In2AlAsSb2 [I-4m2] / SCAN (remark: doubtful: it includes the strain energy of another functional's geometry) / enthalpy of formation -0.2 eV atom⁻¹
Cr3Ge [No. 221], (111)-plane biaxial strain: -2.25%, cell clamped out of plane / GGA-PBEsol / mean NN distance 2.500 Å / shortest Cr–neighbor distance in the first coordination shell 2.500 Å / maximum distance from Cr to its first-shell neighbors 2.538 Å
Hf2Ta3C5 [C2/m], -3% uniaxial strain along [010], other dimensions held / GGA-PBE / near-Fermi-level density of states (DOS, window half-width ≈ 0.2 eV) 0.270 states/eV per atom / uniaxial stress σ (positive in tension) -22.67 GPa
IrAuCd4Al2 [No. 160] / GGA-PBEsol / calculated density 9.603 g/cm^3 / mean NN distance 2.699 Å / cell parameter a 4.360 Å / c-axis lattice parameter 28.13 Å / mean distance d_avg of the 6 nearest atoms from the Au site 2.877 Å
Ba4PbSn5O15 [No. 123], using the Ba4PbTi5O15 cell parameters / GGA-PBE (remark: doubtful) / calculated lowest direct band-gap energy E_dir 2.493 eV
GaAlNAs [No. 156], using the GaAlNP cell parameters / GGA-PBE / mean NN distance 2.076 Å / mean distance d_avg of the 4 nearest atoms from the As site 2.328 Å
LuMnGe2 [Cmmm] / GGA-PBE / largest atomic spin magnetic moment 2.030 Bohr magnetons
Nb2TaN3 [No. 12] / GGA-PBEsol / mean distance d_avg of the 6 nearest atoms from the Ta site 2.181 Å
InNaO [No. 123], +1% isotropic strain within the (001) plane / GGA-PBE / volume per atom 18 A^3/atom
CdZnSe2 [Pmn21] / GGA-PBE / calculated density 5.238 g/cm^3 / mean NN distance 2.533 Å / cell parameter a 4.201 Å / b-axis lattice constant 7.369 Å / c-axis lattice parameter 6.877 Å / mean distance d_avg of the 4 nearest atoms from the Se site 2.590 Å
Co2NiSi6 [No. 164], -2.4% isotropic strain within the (0001) plane / SevenNet-0 (machine-learned potential) / strain energy per atom 5.786 meV atom⁻¹ / ⟨σ∥⟩ (tension positive) -2.928 GPa
CaCu5-type LaNi5 [P6/mmm] / GGA-PBEsol / volume per atom 14 A^3/atom; vs expt.: volume = 14.42 Å³/atom (diffraction)
MgSiO3 [No. 12], +4.5% isotropic strain within the (001) plane / HSE06@PBE / calculated lowest direct band-gap energy E_dir 5.984 eV; vs expt.: unstrained MgSiO3 (enstatite, Pbca): band gap = 8.8 eV (300 K, normal-incidence specular reflectance)
HfSiO4 [No. 65], -2.4% isotropic strain within the (100) plane / GGA-PBE / cell parameter a 6.454 Å / b-axis lattice constant 6.406 Å / c-axis lattice parameter 2.900 Å / calculated density 7.495 g/cm^3 / mean NN distance 1.853 Å / shortest Si–neighbor distance in the first coordination shell 1.795 Å; vs expt.: unstrained HfSiO4 (phase not stated): density = 6.97 g/cm³
TaMoTe4, sheet, isotropic in-plane strain of +2% / GGA-PBEsol / vacuum work function 5.1 eV
Ca6V3FeO12 [R32] / PBE+U / cell parameter a 9.327 Å / c-axis lattice parameter 10.73 Å